tetragonal Cd5SeS4 [I-4, no. 82] | HSE06 | calculated band gap E_g: 2.00 eV
tetragonal InMg2AgTe4 [I-42m, no. 121] | r2SCAN+rVV10 | calculated band gap E_g: 1.65 eV
DyNbO4 [I41/a] | PBE0 (remark: 4f levels left out) | calculated band gap E_g: 6.35 eV; vs expt.: DyNbO4 (monoclinic fergusonite, C2/c): band gap 4.93 eV (powder, UV-vis diffuse reflectance)
Li5AsS4Br2 [Amm2] | DD-RSH-CAM with spin-orbit coupling | calculated band gap E_g: 4.38 eV
orthorhombic AlGaO3 [Pna21, no. 33] | DD-RSH-CAM with spin-orbit coupling | calculated band gap E_g: 7.18 eV; vs expt.: AlGaO3 (alloy, R-3c): band gap 6.45 eV (film, XPS energy-loss onset)
rhombohedral AlSmH6 [R-3m, no. 166] | DD-RSH-CAM (remark: 4f levels left out) | calculated band gap E_g: 3.51 eV
Pt3Si2 [I4/mmm] | r²SCAN | calculated band gap E_g: 0.00 eV
rhombohedral In3PTe3 [R3m, no. 160] | r2SCAN+rVV10 | calculated band gap E_g: 1.29 eV
MgHg3Te4 [P-43m] | HSE06 | calculated band gap E_g: 0.70 eV
stannite CZGS [I-42m, no. 121] | HSE06 | calculated band gap E_g: 1.68 eV; vs expt.: band gap 2.25 eV (stannite, 300 K, direct)
AgCu2TaSe4 [P-42m] | r2SCAN+rVV10 | calculated band gap E_g: 1.68 eV
tetragonal zinc cyanamide [P42/mmc, no. 131] | HSE06 | calculated band gap E_g: 3.86 eV; vs expt.: ZnCN2 (I-42d): band gap 4.32 eV (indirect gap)